DFT results

Q: What does r2SCAN+rVV10 give for GaGeSe (P63mc)?
A: The average volume per atom is 24.1 Å^3/atom.

Task: estimate the r2SCAN+rVV10 result for Li5SbO5 (C2/m).
Answer: average volume per atom 9.6 Å^3/atom
When Li5SbO5 (C2/m) is measured, the volume is 9.64 Å³/atom (diffraction).

Task: estimate the HSE06+D3 result for NOCl (Pnma).
Answer: average volume per atom 21.4 Å^3/atom

Q: What does r2SCAN meta-GGA give for La2Lu3Pd2Ag2 (Cmmm)?
A: The average volume per atom is 25.3 Å^3/atom.

Q: What does r2SCAN+rVV10 give for NaCu2Se2 (P42/m)?
A: The average volume per atom is 21.2 Å^3/atom.

Task: estimate the optB86b-vdW result for GeIBr (Pmmn).
Answer: average volume per atom 33.1 Å^3/atom

Task: estimate the r2SCAN+rVV10 result for CsAsO2 (Pc).
Answer: average volume per atom 21.9 Å^3/atom

Q: What does HSE06 hybrid DFT give for Li2Te (F-43m)?
A: The average volume per atom is 20.8 Å^3/atom.
As measured, Li2Te (Fm-3m) has a volume of 22.93 Å³/atom (diffraction).

Task: estimate the r2SCAN meta-GGA result for MgAu2P4 (I41/a).
Answer: average volume per atom 22.2 Å^3/atom

Q: What does optB86b-vdW give for Li2IrF (P63/mmc)?
A: The average volume per atom is 10.6 Å^3/atom.

Q: What does DFT (PBEsol) give for Pt3Al5Si (Imm2)?
A: The average volume per atom is 16.8 Å^3/atom.

Q: What does r2SCAN meta-GGA give for CaTi2N3 (Immm)?
A: The average volume per atom is 11.8 Å^3/atom.

Q: What does r2SCAN+rVV10 give for LiReO4 (P2/c)?
A: The average volume per atom is 10.7 Å^3/atom.
In experiments on LiReO4 (P-1), the volume is 14.47 Å³/atom (diffraction).

Task: estimate the r2SCAN meta-GGA result for KGeF5 (P212121).
Answer: average volume per atom 14.2 Å^3/atom

Q: What does r2SCAN meta-GGA give for LiRhH2 (P4/mmm)?
A: The average volume per atom is 8.3 Å^3/atom.

Task: estimate the r2SCAN+U result for Cr5O12 (R-3).
Answer: average volume per atom 14.6 Å^3/atom

Q: What does r2SCAN meta-GGA give for SmPaN2 (R-3m)?
A: The average volume per atom is 15.6 Å^3/atom.

Q: What does r2SCAN meta-GGA give for matteuccite (NaHSO4·H2O)?
A: The average volume per atom is 10.7 Å^3/atom.
In experiments on it, the volume is 10.83 Å³/atom (diffraction).

Task: estimate the r2SCAN+rVV10 result for YNiSi3 (Cmmm).
Answer: average volume per atom 16.1 Å^3/atom
In experiments on YNiSi3 (Amm2), the volume is 16.59 Å³/atom (diffraction).

Q: What does r2SCAN meta-GGA give for ZnAl (R-3m)?
A: The average volume per atom is 15.2 Å^3/atom.

Q: What does r2SCAN+U give for Fe3O4 (Imma)?
A: The average volume per atom is 10.7 Å^3/atom.
Experimentally, Fe3O4 (Fd-3m) has a volume of 10.57 Å³/atom (diffraction).

Q: What does r2SCAN+rVV10 give for Cd2Br5(CN) (Cm)?
A: The average volume per atom is 34.4 Å^3/atom.

Q: What does DFT (PBEsol) give for NaBeTaO4 (Pnma)?
A: The average volume per atom is 11.9 Å^3/atom.

Q: What does r2SCAN meta-GGA give for Ag2MgSe2 (P-3m1)?
A: The average volume per atom is 21.1 Å^3/atom.